First-principles data

compound; space group; system; theory; V/N [Å³/atom]; measured
orthorhombic perovskite CdSnO3; -; -; r²SCAN; 12.1; -
Pb15YbSe16; Im-3m, no. 229; NSP calculation; r2SCAN+rVV10; 28.7; -
Sc3P2S; Immm, no. 71; -; r²SCAN; 18.4; -
Er3CuGa2Al3; P-62m, no. 189; -; r²SCAN; 19.1; -
WNi6Al; P4/mmm, no. 123; -; r²SCAN; 11.3; -
orthorhombic CaTiO3; -; -; HSE06+D3; 10.8; volume 11.18 Å³/atom (diffraction)
InGeSe3; R-3, no. 148; -; vdW-DF3-opt2; 25.5; -
CsBaFe4As4; P4/mmm, no. 123; -; r²SCAN; 22.9; -
CdPbSbAs; Cc, no. 9; -; r2SCAN+rVV10; 32.6; -
LiZr2Te4; P2/m, no. 10; -; r2SCAN+rVV10; 27.7; -
double perovskite Ca2NiWO6; -; -; r2SCAN+U; 11.5; volume 11.50 Å³/atom (diffraction)
BaLaInO4; Pca2_1, no. 29; -; r²SCAN; 16.4; -
TlGaF6; R-3, no. 148; -; r2SCAN+rVV10; 12.8; -
Ba8HfSn7O24; I4/mmm, no. 139; -; r²SCAN; 14.2; -
MgGeP2; I-42d; -; HSE06+D3; 21.2; -
Ba2TiO4; I4/mmm, no. 139; -; HSE06; 15.2; Ba2TiO4 (P21/c): volume 17.61 Å³/atom (diffraction)
SrGd2O4; Pnma, no. 62; -; r2SCAN+rVV10; 14.9; volume 15.12 Å³/atom (diffraction)
FeCo6Ge3; P2_1/m, no. 11; -; r²SCAN; 11.7; -
LiPd3Si2; Imm2, no. 44; -; r²SCAN; 15.7; -
PrVO4; I41/amd; -; r2SCAN+rVV10; 14.7; -
SrAgSF; P4/nmm; -; r2SCAN+rVV10; 18.5; -
Hf6C5N; C2/m, no. 12; -; PBEsol; 12.1; -
Ba2ZnGa; P2_1/m, no. 11; -; revTPSS; 33.4; -
Sr3Sn2O7; Cmcm, no. 63; -; r²SCAN; 14.2; volume 14.12 Å³/atom (diffraction)
Li2LaCu9; R-3m, no. 166; -; r²SCAN; 14.5; -
CoTi2Se4; C2/m, no. 12; -; r²SCAN; 19.0; -
NaRuOBr4; C2/m, no. 12; -; r2SCAN+rVV10; 23.5; -
Co2Be; I4/mmm, no. 139; -; r²SCAN; 9.4; -
LaCu2Bi2; Cmcm, no. 63; NSP calculation; r2SCAN+rVV10; 23.4; -
ordered Mg0.2Zn0.8S; P3m1, no. 156; -; r2SCAN+rVV10; 20.0; -
Ti4Ni4Ge7; I4/mmm; -; r²SCAN; 14.0; -
AcB6; Pm-3m, no. 221; -; r²SCAN; 10.6; -